Simulation summary

With r2SCAN, we obtain for Sc6GeTe4S (C2/m) a volume per atom of 24 Å^3/atom. Calculations on RuNaO3 (C2/m) with r2SCAN yield a volume per atom of 12 Å^3/atom. With r2SCAN, we obtain for Ni2RhAl4 (I4/mmm) a volume per atom of 14 Å^3/atom. With r2SCAN, we obtain for NiCuAl2 (R3m) a volume per atom of 13 Å^3/atom. Calculations on Ni4Rh (I4/m) with MACE-MPA-0 (machine-learned potential) yield a volume per atom of 12 Å^3/atom. With r2SCAN, we obtain for ZnNi8Ir2 (C2/m) a volume per atom of 11 Å^3/atom. With r2SCAN, we obtain for Al3Mn3Si2Ge (Fmm2) a volume per atom of 12 Å^3/atom. Calculations on TiLi2N2 (P-3m1) with GAM yield a volume per atom of 9 Å^3/atom. With WC, we obtain for CdTe (P4_2/mnm) a volume per atom of 37 Å^3/atom. Experiment gives CdTe (F-43m) a volume of 34.01 Å³/atom (diffraction). With PET-OMat-S (machine-learned potential), we obtain for RuWV (P4/nmm) a volume per atom of 15 Å^3/atom. With AM05, we obtain for SnAg2SrS4 (I222) a volume per atom of 24 Å^3/atom. With AM05, we obtain for AlIn2Te4 (I-42m) (remark: doubtful: it relaxed to a cell whose proportions differ from the given one's by over 8%) a volume per atom of 36 Å^3/atom. Calculations on Ta2TiPt2Se10 (Cm) with rVV10 yield a volume per atom of 23 Å^3/atom. Calculations on Nb5GaSn2 (C2/c) with r2SCAN yield a volume per atom of 18 Å^3/atom. In experiments on Nb5GaSn2 (I4/mcm), the volume is 18.13 Å³/atom (diffraction). With r²SCAN+rVV10, we obtain for Sn4In2NiSc2 (Cmmm) a volume per atom of 22 Å^3/atom. Calculations on vacancy-ordered double perovskite Cs2TeCl6 (Fm-3m) with PBEsol yield a volume per atom of 31 Å^3/atom. In experiments on Cs2TeCl6 (Fm-3m), the volume is 31.65 Å³/atom (diffraction). Calculations on chalcopyrite AgGaS2 (I-42d) with PBEsol yield a volume per atom of 21 Å^3/atom. Experimentally, it has a volume of 21.30 Å³/atom (diffraction). With r²SCAN+D3(BJ), we obtain for RhSb3Se4S4 (C2/m) a volume per atom of 23 Å^3/atom. Calculations on Sn2PbCs2Te4 (C2/m) with SevenNet-l3i5 (machine-learned potential) yield a volume per atom of 42 Å^3/atom. Calculations on CoMn2Ge (F-43m) with PET-OMat-S (machine-learned potential) yield a volume per atom of 12 Å^3/atom. With r2SCAN, we obtain for tetragonal NaBH4 (P4_2/nmc) a volume per atom of 9 Å^3/atom. With PBEsol, we obtain for SnMg4Sb (P4/mmm) a volume per atom of 26 Å^3/atom. Calculations on MoHf3N4 (C2/m) with PET-OMat-S (machine-learned potential) yield a volume per atom of 11 Å^3/atom. Calculations on Ge2Sn4S4TeSe (Cm) with PBEsol yield a volume per atom of 24 Å^3/atom. With r2SCAN, we obtain for Zr2Ge (I4/mcm) a volume per atom of 20 Å^3/atom. Calculations on PtNbGe (P-6m2) with r2SCAN yield a volume per atom of 16 Å^3/atom. Calculations on Fe3NiB2 (Fmm2) with PET-OMat-S (machine-learned potential) yield a volume per atom of 9 Å^3/atom. Calculations on CuAg3Ge2S6 (P1) with PBEsol yield a volume per atom of 21 Å^3/atom. With r2SCAN, we obtain for Sc2PS (Pmmn) a volume per atom of 18 Å^3/atom. With HSE06, we obtain for Al2GaIn3As6 (Cm) a volume per atom of 25 Å^3/atom. With MACE-MPA-0 (machine-learned potential), we obtain for TaV5Cr2 (I4/mmm) a volume per atom of 14 Å^3/atom. Calculations on Sc8C2N3 (C2/m) with PBEsol yield a volume per atom of 15 Å^3/atom.